Calculated properties

We ran HSE06 hybrid DFT on CdHOBr (P6_3mc) (+1.5% biaxial strain in the (0001) plane) and found that its computed E_g is 2.91 eV.

We ran r²SCAN+SOC on TaNbMo6 (P4/mmm) and found that its computed E_g is 0.00 eV.

When cubic Ca2Sn (-1% uniaxial strain along [001]) is calculated with DD-RSH-CAM, the computed E_g is 0.97 eV. As measured, unstrained Ca2Sn (PbCl2 type, Pnma) has a band gap of 0.9 eV.

We ran HSE06 hybrid DFT on InHCl (I4/mmm) (at 4 GPa) and found that its computed E_g is 2.99 eV.

We ran HSE06 hybrid DFT on Zn2SeTe (P-4m2) (+1.5% uniaxial strain along [001], other dimensions held) and found that its computed E_g is 1.89 eV. In experiments on unstrained ZnSe0.5Te0.5 (alloy, F-43m), the band gap is 2.12 eV.

When InSb (Cmcm) (+2.4% biaxial strain in the (010) plane) is calculated with HSE06 hybrid DFT, the computed E_g is 0.00 eV. When unstrained InSb (sphalerite, F-43m) is measured, the band gap is 0.18 eV (at Γ).

We ran HSE06 hybrid DFT on In7N3Sb4 (R3) and found that its computed E_g is 0.00 eV.

We ran HSE06 hybrid DFT on CaYCu2Ge2 (P-3m1) and found that its computed E_g is 0.00 eV.

We ran r²SCAN+rVV10 on NbGa (Cmmm) and found that its computed E_g is 0.00 eV.

When LaThN2I (P2_1/m) (at 1 GPa) is calculated with HSE06 hybrid DFT, the computed E_g is 2.99 eV.

We ran DFT (PBEsol) on Sr3Ga2Se6 (I4/mmm) and found that its computed E_g is 0.00 eV.

We ran HSE06 hybrid DFT on CdAgBi (P6_3mc) (on the lattice of SrAgBi) and found that its computed E_g is 0.00 eV.

We ran HSE06 hybrid DFT on CsMgAgS2 (Cmme) (+3% biaxial strain in the (010) plane, other dimensions held) and found that its computed E_g is 3.33 eV.

When ScZrRuAu (P4mm) is calculated with HSE12, the computed E_g is 0.00 eV.

When In4AlP3Sb2 (Imm2) is calculated with B3PW91, the computed E_g is 1.04 eV.

When NaSbTe2 (P4mm) is calculated with sX-LDA (remark: doubtful: the gap is so narrow that the bands may be crossed or inverted), the computed E_g is 0.10 eV. As measured, NaSbTe2 (alloy, Fm-3m) has a band gap of 0.47 eV.

We ran GFN1-xTB (tight binding) on W3SSe5 (P3m1) and found that its computed E_g is 0.00 eV.

We ran HSE06 hybrid DFT on BaAgSi3 (I4mm) and found that its computed E_g is 0.00 eV.

When Al7P4Sb2As (P1) is calculated with DD-r²SCANH, the computed E_g is 2.12 eV.

We ran DFT (PBEsol) on Ru4Al3Sn (Im-3m) and found that its computed E_g is 0.00 eV.

When 3C-SiC (+0.75% shear strain between [110] and [001]) is calculated with DD-PBE0, the computed E_g is 2.29 eV. In the lab, unstrained SiC (3C, F-43m) shows a band gap of 2.3 eV (indirect).

When TaTiMo2 (Cmmm) is calculated with HISS, the computed E_g is 0.00 eV.

When InGa3N4 (P-43m) (+2% uniaxial strain along [110]) is calculated with CAM-B3LYP, the computed E_g is 4.92 eV. In experiments on In0.25Ga0.75N (alloy, wurtzite, P63mc), the band gap is 2.71 eV (film, spectroscopic ellipsometry).

We ran HSE06 hybrid DFT on CdZnGaAl2 (I4mm) and found that its computed E_g is 0.00 eV.

We ran HSE06 hybrid DFT on CoTiNi2N (P4/mmm) (remark: doubtful) and found that its computed E_g is 0.00 eV.

We ran HSE06 hybrid DFT on W2NiAl3 (R-3m) (-1.5% uniaxial strain along [0001]) and found that its computed E_g is 0.00 eV.

We ran QSGW on gamma-Mg2GeO4 and found that its computed E_g is 7.45 eV. In the lab, Mg2GeO4 (spinel, Fd-3m) shows an optical gap of 5.1 eV (film, spectroscopic ellipsometry).

When SnC (P42/mnm) is calculated with MGGAC, the computed E_g is 1.56 eV.

We ran HSE06 hybrid DFT on Ga4N3P (Cm) and found that its computed E_g is 0.51 eV.

When HgZn5Se2Te4 (P3m1) is calculated with DD-RSH-CAM, the computed E_g is 1.51 eV.

When TlK2InCl4 (P2/m) is calculated with DD-RSH-CAM, the computed E_g is 5.23 eV.

When Na3LiZn2Ge2Se8 (P1) is calculated with r2SCAN meta-GGA, the computed E_g is 2.20 eV.